Task: estimate the PBE result for stishovite (SiO2) (P42/mnm, tetragonal).
Answer: calculated density 4.133 g/cm^3, ⟨dNN⟩ 1.775 Å, lattice constant a 4.233 Å, lattice parameter c 2.693 Å and average distance from the Si site to its 6 nearest neighbors 1.796 Å
Measurements on SiO2 (P42/mnm) find a density of 4.29 g/cm³ (stishovite, from X-ray cell) and a = 4.18, c = 2.668 Å (stishovite).

Task: estimate the PBEsol result for MnFeCo2Ni4 (Pmm2) (+3.6% uniaxial strain along [001]).
Answer: atomic volume 11 Å3/atom

Q: What does PET-MAD-S 1.6 (machine-learned potential) give for Hf2Mo3C5 (R-3m, rhombohedral)?
A: The incompressibility is 270 GPa.

Q: What does PBEsol give for CeC3O6H3 (R3m, rhombohedral) ((0001) biaxial strain, ε = +2%)?
A: The spin polarization around the Fermi energy is 92.98 %, the maximum spin magnetic moment on a single atom is 0.962 μB, the energy difference ΔE with respect to the unstrained lattice is 2.909 meV atom⁻¹ and the average in-plane stress (σxx + σyy)/2 (tensile > 0) is 2.631 GPa.

Q: What does HSE03 give for GaB3N2As2 (Pmm2, orthorhombic)?
A: The calculated band gap is 0.6 eV.

Q: What does PBEsol give for a 2D sheet of Al2SeS?
A: The electron band mass is 0.51 m0.

Task: estimate the LDA result for a sheet of CoTiO2Br2 (-2% uniaxial strain in its plane, at right angles to a shortest lattice vector) (remark: doubtful).
Answer: electron work function 5.4 eV

Task: estimate the PBEsol result for ZrTi2N3 (P2/m, monoclinic) (+1.2% strain applied along the [010] axis).
Answer: lattice constant a 5.302 Å, b 3.107 Å, lattice parameter c 7.487 Å, calculated density 6.165 g/cm^3, ⟨dNN⟩ 2.141 Å and shortest Ti nearest-neighbour distance 2.100 Å

Task: estimate the optB88-vdW result for PbPtS4 (P-3m1).
Answer: atomic volume 22 Å3/atom

Task: estimate the PBE+D3(BJ) result for WMoS3Se (P3m1, trigonal).
Answer: atomic volume 18 Å3/atom

Task: estimate the PET-OMAD-S+D3(BJ) (machine-learned potential) result for W2S3Se (P3m1, trigonal) (+2% strain applied along the [11-20] axis).
Answer: energy difference ΔE with respect to the unstrained lattice 4.617 meV atom⁻¹ and uniaxial stress (tension positive) 4.387 GPa

Task: estimate the LDA (VWN) result for MnFe2Co (P3m1, trigonal).
Answer: density of electronic states g(E) within roughly 0.2 eV on either side of the Fermi level 1.315 states/eV per atom and avg. Fermi velocity vF 2.822 10⁵ m/s

Q: What does PBEsol give for Al3Cu2 (P-3m1, trigonal)?
A: The atomic volume is 15 Å3/atom.

Task: estimate the LDA result for Au3Ni (Pm-3m, cubic) (lattice parameters set to Pt3Ni values).
Answer: calculated band gap 0.0 eV

Task: estimate the SevenNet-l3i5 (machine-learned potential) result for rhombohedral LiNbO3 (R3c, rhombohedral) (R3c symmetry prior to optimization).
Answer: ΔHf -2.5 eV atom⁻¹
As measured, LiNbO3 (R3c) has a formation enthalpy of -1342 kJ/mol (rhombohedral, powder, 298 K, oxide melt solution calorimetry with thermochemical cycle).

Q: What does PET-OMat-S (machine-learned potential) give for CoPd (Pm-3m, cubic)?
A: The atomic volume is 13 Å3/atom.